Ba3MgO (space group Pm-3m) by DFT (r2SCAN) -> volume 35 Å³/atom
Cl6KRb2Tl (space group R-3, #148) by DFT (PBEsol) -> volume 32 Å³/atom
Cr3Cu2 (space group I4/mmm, #139), at 4 GPa by DFT (PBEsol) (remark: doubtful) -> volume 11 Å³/atom
O2Pb (space group I4/m, #87), under uniaxial strain of -1.5% in the [110] direction by DFT (PBEsol) -> volume 18 Å³/atom; vs expt.: unstrained O2Pb (P42/mnm): volume = 13.87 Å³/atom (diffraction)
ordered Hg0.5Zn0.5Te (space group P3m1, #156) by PET-OMAD-S (machine-learned potential) -> volume 31 Å³/atom
ordered Si0.5Ge0.5 (space group I212121, #24) by PET-OMAD-S (machine-learned potential) -> volume 21 Å³/atom
CHfMoN2Zr (space group Cmcm, #63), at 16 GPa by DFT (r2SCAN) -> volume 11 Å³/atom
TlPbGaCl6 (space group P3) by r2SCANh -> volume 27 Å³/atom
As2Ge3P3SbZn3 (space group Cm, #8) by DFT (r2SCAN) -> volume 22 Å³/atom
Ge3OsSm (space group I4mm, #107) by PET-OMat-S (machine-learned potential) -> volume 20 Å³/atom
Pb2S3SeSn2 (space group Cm, #8) by SevenNet-l3i5 (machine-learned potential) -> volume 27 Å³/atom
La2O2Se (space group I4/mmm, #139), (001) plane strained biaxially by +1% by DFT (r2SCAN) -> volume 21 Å³/atom; vs expt.: unstrained La2O2Se (P-3m1): volume = 20.44 Å³/atom (diffraction)
IrNaTe2 (space group P63/mmc, #194), (0001) plane strained biaxially by -1.5% by hybrid DFT (HSE06) -> volume 26 Å³/atom
Mo4Ta2W3 (space group P-3m1, #164) by AM05 -> volume 16 Å³/atom
IrSnTe (space group P21/c) by HISS+SOC -> volume 22 Å³/atom
Hf2Ir6Pt3Zr (space group C2/m, #12), (001) plane strained biaxially by +1.5% by hybrid DFT (HSE06) -> volume 16 Å³/atom
WSCl4 (space group P-1), at 1 GPa by r2SCAN+D3(BJ) -> volume 24 Å³/atom; vs expt.: WSCl4 (P-1) at ambient pressure: volume = 26.27 Å³/atom (diffraction)
ordered Hg0.5Zn0.5S (space group Pmc21, #26) by PET-OMat-S (machine-learned potential) -> volume 23 Å³/atom
AuGe2Zr (space group P4/nmm, #129) by MACE-MPA-0 (machine-learned potential) -> volume 18 Å³/atom
AuPdZn (space group I4mm, #107) by r2SCAN+rVV10 -> volume 15 Å³/atom
BiLa3O3 (space group C2/m, #12) by DFT (r2SCAN) -> volume 23 Å³/atom
HgO (space group P3221) by PBEsol+D3(BJ) -> volume 16 Å³/atom; vs expt.: HgO (Imm2): volume = 16.13 Å³/atom (diffraction)
B3CMo6 (space group Amm2, #38), (001) plane strained biaxially by -1.5% by SevenNet-0 (machine-learned potential) -> volume 11 Å³/atom
CdMg2SnTe4 (space group P2/m, #10) by hybrid DFT (HSE06) -> volume 28 Å³/atom